First-principles data

Al2GaSc3N6 (space group Pm), neutral N monovacancy (V_N) (site 6 of 6), 24-atom cell / hybrid DFT (HSE06) / computed max. energy gap near EF 1.320 eV / computed gap between the highest occupied and lowest unoccupied levels 0.000 eV
rock salt InN (space group Fm-3m) / r2SCAN-L / computed max. energy gap near EF 0.239 eV / computed gap between the highest occupied and lowest unoccupied levels 0.239 eV [lab value: InN (P63mc): band gap 0.7 eV (300 K, direct)]
Gd12AsO17 (space group P31m) / hybrid DFT (HSE06) / computed max. energy gap near EF 2.202 eV / computed gap between the highest occupied and lowest unoccupied levels 1.075 eV / largest on-site spin moment 6.963 Bohr magnetons
SrKBrI2 (space group Cmcm) / HISS / computed max. energy gap near EF 5.231 eV / computed gap between the highest occupied and lowest unoccupied levels 5.231 eV
AlGa2In4As7 (space group R3m) / HISS / computed max. energy gap near EF 0.827 eV / computed gap between the highest occupied and lowest unoccupied levels 0.827 eV
SnSTe (space group C2), neutral O interstitial (O_i), 36-atom cell / hybrid DFT (HSE06) / computed max. energy gap near EF 1.838 eV / computed gap between the highest occupied and lowest unoccupied levels 1.838 eV
tetragonal GaAgS2, Pd dopant on an Ag site (Pd_Ag), 12.5% Pd / DD-RSH-CAM / computed max. energy gap near EF 2.650 eV / computed gap between the highest occupied and lowest unoccupied levels 2.650 eV / net μ_spin per cell 1 Bohr magnetons / largest on-site spin moment 0.744 Bohr magnetons [lab value: undoped GaAgS2 (I-42d): band gap 2.73 eV (direct)]
Zn5MgS3Se3 (space group Cm) / r2SCAN50 / computed max. energy gap near EF 5.520 eV / computed gap between the highest occupied and lowest unoccupied levels 5.520 eV
Al2AgLiS4 (space group I-42m) / AM05 / computed max. energy gap near EF 2.415 eV / computed gap between the highest occupied and lowest unoccupied levels 2.415 eV
BaPd2S4 (space group P21/m), Te substituting for S (next to 1 S), 1 in 32 / evGW@r2SCAN (remark: doubtful: the step to a band edge, which was taken from another method's bands, may not hold here) / computed max. energy gap near EF 1.966 eV / computed gap between the highest occupied and lowest unoccupied levels 1.966 eV
Ta2TiMgO8 (space group C2), Nb dopant on a Ti site (Nb_Ti), 1 in 4 / DFT (r2SCAN) / computed max. energy gap near EF 2.997 eV / computed gap between the highest occupied and lowest unoccupied levels 0.235 eV
CsClF6 (space group R-3) / hybrid DFT (HSE06) / computed max. energy gap near EF 4.811 eV / computed gap between the highest occupied and lowest unoccupied levels 4.811 eV
CuAgK2Te2 (space group P-6m2) / hybrid DFT (HSE06) / computed max. energy gap near EF 1.362 eV / computed gap between the highest occupied and lowest unoccupied levels 1.362 eV
BaH4O2Br2 (space group C2/c), neutral H vacancy (site 1 of 2), 36-atom cell / PBE0 (remark: doubtful) / computed max. energy gap near EF 3.244 eV
AlGa2InSb4 (space group I-42m), B dopant on an Al site (B_Al), 1 in 5 / DD-RSH-CAM / computed max. energy gap near EF 0.776 eV / computed gap between the highest occupied and lowest unoccupied levels 0.776 eV
AuSrO2 (space group C2/m), N dopant on an O site (N_O) (4-fold site), 1 in 12 / DD-RSH-CAM / computed max. energy gap near EF 3.039 eV / computed gap between the highest occupied and lowest unoccupied levels 3.039 eV / net μ_spin per cell 1 Bohr magnetons / largest on-site spin moment 0.712 Bohr magnetons
wurtzite GaAs / hybrid DFT (HSE06) / computed max. energy gap near EF 1.368 eV / computed gap between the highest occupied and lowest unoccupied levels 1.368 eV [lab value: GaAs (phase not stated): band gap 1.43 eV (near room temperature)]
Ga6AlP2As5 (space group Cm), Si substituting for P (next to 1 Al and 3 Ga), 1 in 6 / DFT (PBEsol) / computed max. energy gap near EF 0.920 eV / computed gap between the highest occupied and lowest unoccupied levels 0.000 eV
Mg2PN3 (space group Cmc2_1), Sn dopant on a P site (Sn_P), 1 in 12 / hybrid DFT (HSE06) (remark: doubtful: the cell isn't fully relaxed) / computed max. energy gap near EF 4.681 eV / computed gap between the highest occupied and lowest unoccupied levels 0.000 eV [lab value: undoped Mg2PN3 (Cmc21): optical gap 5.0 eV (at an unstated temperature, by diffuse reflectance spectroscopy)]
Bi3InSb2Te9, sheet / hybrid DFT (HSE06) / computed max. energy gap near EF 1.065 eV / computed gap between the highest occupied and lowest unoccupied levels 1.065 eV
ZnCdMgS3 (space group Cm), neutral Mg-on-Cd antisite defect (Mg_Cd), 36-atom cell / DD-RSH-CAM / computed max. energy gap near EF 3.921 eV / computed gap between the highest occupied and lowest unoccupied levels 3.921 eV
GaRbCs2F6 (space group Fm-3m), neutral Cs-on-Rb antisite defect (Cs_Rb), 40-atom cell / hybrid DFT (HSE06) / computed max. energy gap near EF 8.330 eV / computed gap between the highest occupied and lowest unoccupied levels 8.330 eV
Mo2SSe3 (space group Pmm2) / RS-DDH / computed max. energy gap near EF 1.172 eV / computed gap between the highest occupied and lowest unoccupied levels 1.172 eV
Pb6SSe2Te3 (space group P3m1) / DFT (r2SCAN) / computed max. energy gap near EF 0.704 eV / computed gap between the highest occupied and lowest unoccupied levels 0.704 eV
Sn4HfS6Se4 (space group P3m1), neutral S monovacancy (V_S) (site 3 of 6), 45-atom cell / HSE06+D3(BJ) / computed max. energy gap near EF 1.052 eV / computed gap between the highest occupied and lowest unoccupied levels 1.052 eV
SnCs2Cl6 (space group P-3m1), neutral Cs self-interstitial (Cs_i), 27-atom cell / HISS / computed max. energy gap near EF 2.803 eV / computed gap between the highest occupied and lowest unoccupied levels 1.105 eV / net μ_spin per cell 1 Bohr magnetons / largest on-site spin moment 0.305 Bohr magnetons [lab value: undoped SnCs2Cl6 (Fm-3m): optical gap 4.89 eV (powder, diffuse reflectance)]
RhKRb2F6 (space group Fm-3m) / B1WC / computed max. energy gap near EF 4.282 eV / computed gap between the highest occupied and lowest unoccupied levels 4.282 eV
ZnAuCsSe2 (space group C2/m), neutral Zn monovacancy (V_Zn), 30-atom cell / hybrid DFT (HSE06) / computed max. energy gap near EF 2.427 eV / computed gap between the highest occupied and lowest unoccupied levels 0.054 eV / net μ_spin per cell 2 Bohr magnetons / largest on-site spin moment 0.255 Bohr magnetons
Cd3Mg3S5Te (space group Cm), As dopant on a S site (As_S) (site 3 of 5), 1 in 15 / DFT (PBEsol) / computed max. energy gap near EF 1.101 eV / computed gap between the highest occupied and lowest unoccupied levels 0.000 eV
HfAsO4F (space group C2/m), neutral As interstitial, 28-atom cell / hybrid DFT (HSE06) / computed max. energy gap near EF 1.941 eV / computed gap between the highest occupied and lowest unoccupied levels 1.941 eV / net μ_spin per cell 1 Bohr magnetons / largest on-site spin moment 0.199 Bohr magnetons
ZrGeSiN4 (space group I212121) / HISS / computed max. energy gap near EF 4.442 eV / computed gap between the highest occupied and lowest unoccupied levels 4.442 eV
Cd3Pb4S7 (space group Cm), neutral Cd-on-Pb antisite defect (Cd_Pb) (site 3 of 4), 42-atom cell / B3LYP+SOC / computed max. energy gap near EF 1.626 eV / computed gap between the highest occupied and lowest unoccupied levels 1.626 eV